According to r²SCAN, ScZrRhZn in F-43m has an E$_{f}$ of -0.6 eV per atom. According to r2SCAN + spin-orbit coupling, Sr3Ga2As4 in C2/c has a VB spin splitting of 0.00 meV, a valence-band linear Rashba/Dresselhaus spin-splitting coefficient of 0.00 eV Å, a CB spin splitting of 0.00 meV and a CB spin-splitting coefficient α of 0.00 eV Å. At the HSE06 level, triclinic C$_{24}$H$_{22}$Cu$_{2}$I$_{2}$N$_{4}$ in P$\bar{1}$ shows a theoretical E$_{gap}$ of 3.3 eV. According to r²SCAN, hexagonal Zr$_{6}$Ge$_{2}$B in P$\bar{6}$2m has a Zr 4d partial density of states at the Fermi level per eV per Zr atom of 0.86, a Ge 4s partial density of states at the Fermi level per eV per Ge atom of 0.009, a Ge 4p partial density of states at the Fermi level per eV per Ge atom of 0.14 and a B 2p partial density of states at the Fermi level per eV per B atom of 0.21. According to r²SCAN, tetragonal V$_{4}$Ir$_{5}$Zn in P4/mmm has an E$_{f}$ of -0.5 eV per atom. At the r²SCAN level, BaZnGaF7 in P21/c shows a 5p orbital population per Ba atom (occupied states) of 5.9, a band center ε_5p − E$_{VBM}$ of occupied Ba states of -9.10 eV, a 3d orbital population per Zn atom (occupied states) of 10, a band center ε_3d − E$_{VBM}$ of occupied Zn states of -2.57 eV, a 4s orbital population per Ga atom (occupied states) of 0.4 and a band center ε_4s − E$_{VBM}$ of occupied Ga states of -5.78 eV. According to r2SCAN+rVV10, monoclinic Ag$_{2}$TaBr$_{8}$ in P2/m has an electronic density of states N(E$_{F}$) with SO coupling of 0.14 per eV per atom. At the r²SCAN level, the 99Ru nuclear gamma resonance (NGR) spectrum of ZnRu5Hf2B2 in No. 127 shows an average isomer shift relative to Ru metal of -0.23 mm/s. At the r2SCAN+rVV10 level, monoclinic RbFeTe$_{2}$ in C2/c shows a m$_{e}$* (DOS) of 3.5 mₑ, an effective density of states in the conduction band at 300 K of 1.6e+20 cm^-3, an energy separation to the next conduction band of the same spin of 0.03 eV, a hole eff. mass of 0.89 mₑ, a m$_{dh}$* of 1.5 mₑ and a 300 K effective density of valence-band states N$_{V}$ of 4.7e+19 cm^-3. At the r²SCAN level, monoclinic Zr$_{2}$Mn$_{3}$Ni$_{4}$ in C2/m shows an average Bader volume of Zr of 13.8 Å^3, an average Bader volume of Mn of 13.0 Å^3 and an average Bader volume of Ni of 14.6 Å^3. According to r²SCAN, hexagonal Y$_{3}$Rh$_{9}$Sn$_{3}$Si$_{2}$ in P$\bar{6}$2m has a V/N of 17 Å³/atom. At the r2SCAN+rVV10 level, C4H8B8N2 in C2/c shows a stiffness matrix element C$_{46}$ of -0.4 GPa. At the r²SCAN level, cubic Eu$_{3}$Sb$_{5}$O$_{12}$ in I$\bar{4}$3m shows a V/N of 16 Å³/atom. When it is measured, the volume is 16.80 Å³/atom (diffraction). At the r2SCAN+U level, monoclinic CaYTi$_{2}$O$_{6}$ in Pc shows an average Bader volume of Ca of 11.3 Å^3, an average Bader volume of Y of 12.2 Å^3, an average Bader volume of Ti of 7.2 Å^3 and an average Bader volume of O of 12.7 Å^3. According to r2SCAN+rVV10, orthorhombic Ta$_{3}$WSe$_{2}$S$_{6}$ in Imm2 has a Drude plasma energy ħΩ_p of 1.46 eV, an rms electron group velocity at E$_{F}$ of 2.49 ×10⁵ m/s, an interconnect figure of merit ρλ of 63.4 ×10⁻¹⁶ Ω m², a smallest principal plasma frequency of 0.21 eV, a maximum plasma energy ħω_p of 1.90 eV and a ρ$_{0λ}$ along the best axis of 38.2 ×10⁻¹⁶ Ω m². According to r²SCAN, tetragonal BaMgAu$_{2}$Ga in I$\bar{4}$m2 (remark: metallic, and in good metals electrons carry most of the heat) has an electronic heat conductivity λ$_{e}$ at 300 K by the Wiedemann–Franz–Lorenz law of 25 W/(m K), a B/G of 3.73, a longitudinal sound velocity of 2.96 km s⁻¹, a S-wave velocity V$_{S}$ of 1.32 km s⁻¹, a Debye-averaged speed of sound of 1.49 km s⁻¹, a θ$_{Debye}$ of 153 K and a lower limit of lattice thermal conductivity of 0.37 W/(m K). At the r²SCAN level, orthorhombic TaCoNiIr in Pmmm shows a stiffness matrix element C$_{44}$ of 175 GPa, a stiffness matrix element C$_{55}$ of 185 GPa and a stiffness matrix element C$_{66}$ of 188 GPa. According to r2SCAN+U, LaCe(AsO4)2 in I-4m2 has a magnetization M of 0.1 μB/atom. According to r2SCAN+U, tetragonal Mg$_{14}$NiCrO$_{16}$ in P4/mmm has a μ_0M_s of 0.21 T and a P(E$_{F}$) of -12 %. At the r2SCAN shifted to the HSE06 gap level, Zn2TeO5 in C2/c shows a static refractive index n(0) of 1.96, an ε$_{inf}$ of 3.83, a n(589 nm) of 2.00, a long-wavelength Δn of 0.049, a birefringence at 589 nm of 0.046 and an Abbe's number of 30. At the r2SCAN+U level, Cu11Mn13O32 in C2/m shows a shortest Mn–O distance of 1.92 Å and a shortest Cu–O distance of 1.95 Å. According to HSE06, triclinic Fe$_{3}$(AsO$_{4}$)$_{2}$(O$_{2}$)$_{4}$ in P1 has a size of the largest magnetic moment inside any oxygen atomic sphere of 0.56 μ_B. At the r²SCAN level, monoclinic ScO$_{2}$ in C2/m shows a m$_{e}$* (DOS) of 5.2 mₑ, an effective density of states in the conduction band at 300 K of 3e+20 cm^-3, a ΔE to next CB of 0.23 eV, a hole eff. mass of 2.7 mₑ, a m$_{dh}$* of 5.6 mₑ and a 300 K effective density of valence-band states N$_{V}$ of 3.4e+20 cm^-3. According to r2SCAN+U shifted to the HSE06 gap, trigonal Ra$_{2}$MnF$_{6}$ in P$\bar{3}$m1 has a static refractive index n(0) of 1.60, an ε$_{inf}$ of 2.57, a n(589 nm) of 1.61, a long-wavelength Δn of 0.006, a birefringence at 589 nm of 0.006 and an Abbe's number of 83. At the r²SCAN level, monoclinic RbBa$_{2}$ReN$_{4}$ in P2$_{1}$ shows a formation energy relative to the convex hull of 0.0 meV atom⁻¹, an E$_{coh}$ of 4.82 eV per atom, a theoretical density of 6.05 g/cm3 and a formation energy with SOC of -0.872 eV per atom. According to r2SCAN+U, monoclinic Na$_{2}$ZnMn$_{2}$O$_{6}$ in C2/m has a hole mass 14° off the a-axis of 2.3 mₑ, a hole effective mass along the b axis of 9.4 mₑ and a hole effective mass at 14 degrees from the direction perpendicular to the ab plane of 14 mₑ. At the r²SCAN level, monoclinic CaTa$_{2}$O(P$_{4}$O$_{13}$)(P$_{2}$O$_{7}$) in C2/m shows a formation energy relative to the convex hull of 0.0 meV atom⁻¹, an E$_{coh}$ of 5.90 eV per atom, a theoretical density of 3.51 g/cm3 and a formation energy with SOC of -2.637 eV per atom. At the r²SCAN level, Sc6Si2PSe3 in C2/m shows a small-sphere absorption in water over the 400–700 nm range of 17 μm²/μm³ and a small-sphere absorption in water over the 700–1350 nm range of 5.8 μm²/μm³. At the r²SCAN level, monoclinic NaAgCuF$_{5}$ in C2/c shows a shortest Cu–F distance of 1.90 Å, a shortest Ag–F distance of 2.21 Å and a shortest Na–F distance of 2.28 Å. At the HSE06 level, orthorhombic La$_{3}$TiSe$_{6}$ in Cmc2$_{1}$ shows a theoretical E$_{gap}$ of 1.6 eV. According to HSE06, Gd5V2O12 in C2 has a size of the largest magnetic moment inside any gadolinium atomic sphere of 6.88 μ_B and a size of the largest magnetic moment inside any vanadium atomic sphere of 0.75 μ_B. At the r²SCAN level, tetragonal Zr$_{2}$TiGa in P4/mmm shows an E$_{f}$ of -0.3 eV per atom.